| Crystal | Symmetry | Method | Result | experiment |
|---|---|---|---|---|
| CdLuCsTe3 | Cmcm, #63 | MACE-MPA-0 (machine-learned potential) | volume 37.9 Å³ per atom | volume = 36.40 Å³/atom (293 K, diffraction) |
| CuNi3Ir3 | Cm, #8 | SevenNet-l3i5 (machine-learned potential) | Voigt–Reuss–Hill shear modulus 91.30 GPa; Young's modulus E in the Hill approximation 244.9 GPa; VRH Poisson's ratio 0.341; longitudinal sound speed in the polycrystalline material 4.986 km/s; polycrystalline transverse sound velocity 2.448 km/s; Debye temperature from elastic wave velocities 350.7 K | - |
| SnPtZn2 | Cmc21, #36 | PBEsol | E_form -0.30 eV per atom | - |
| C10H10Cl2CdN6O2 | P-1 | LDA | calculated band-gap energy 2.34 eV | - |